{"formula": "La2Os3B5", "sg": "C2, #5", "xc": "r2SCAN+rVV10", "computed band gap Eg [eV]": 0.00}
{"formula": "Cs3LuH6", "sg": "C2/m", "case": "(010) surface", "xc": "HSE06, as a correction to r2SCAN", "remark": "about 0.6 eV less on a face of like energy", "HSE06 ionisation potential (IP) for the lowest-energy facet [eV]": 5.23, "electron affinity χ calculated with HSE06 [eV]": 1.43}
{"formula": "LiMg2AlTeSe3", "sg": "Pmn2_1, #31", "xc": "hybrid DFT (HSE06)", "computed smallest valence-to-conduction band separation at the same k-point [eV]": 3.65}
{"formula": "Na2Ti15N18", "sg": "P-31m, #162", "xc": "DFT (r2SCAN)", "bulk modulus B [GPa]": 180}
{"formula": "HgPdO2", "sg": "C2/m, #12", "xc": "r2SCAN+rVV10", "heat of formation [eV atom⁻¹]": -0.48}
{"formula": "La5Si2HI", "sg": "I4/mcm, #140", "xc": "DFT (r2SCAN)", "volume per atom [Å³/atom]": 27.9}
{"formula": "Mn13(As3O6)4(OH)14", "sg": "P-1", "xc": "r2SCAN+U+rVV10", "remark": "the magnetic order is undecided", "maximum local magnetic moment [Bohr magnetons]": 4.28, "magnetization [T]": 0.06, "energy by which FM order is favored over the best competing order [meV per magnetic atom]": -4}
{"formula": "WB2", "sg": "R-3m, #166", "case": "slab: large", "xc": "DFT (r2SCAN)", "E_ads of H2O (r2SCAN) [eV]": -0.80, "E_ads of NH3 (r2SCAN) [eV]": -1.34, "r2SCAN adsorption energy difference (H2O minus NH3) [eV]": 0.54}
{"formula": "cubic perovskite SrCoO3", "sg": "Pm-3m, #221", "xc": "DFT (r2SCAN)", "volume per atom [Å³/atom]": 10.9, "observed": "volume = 11.23 Å³/atom (diffraction)"}
{"formula": "Mg5TeSe3S", "sg": "P21", "case": "(102) surface", "xc": "DFT (r2SCAN)", "surface energy γ [J/m²]": 0.48}
{"formula": "W9C4", "sg": "R32, #155", "xc": "DFT (r2SCAN)", "volume per atom [Å³/atom]": 12.8}
{"formula": "Ra2CeOsO6", "sg": "R-3m, #166", "xc": "DFT (r2SCAN)", "volume per atom [Å³/atom]": 16.4}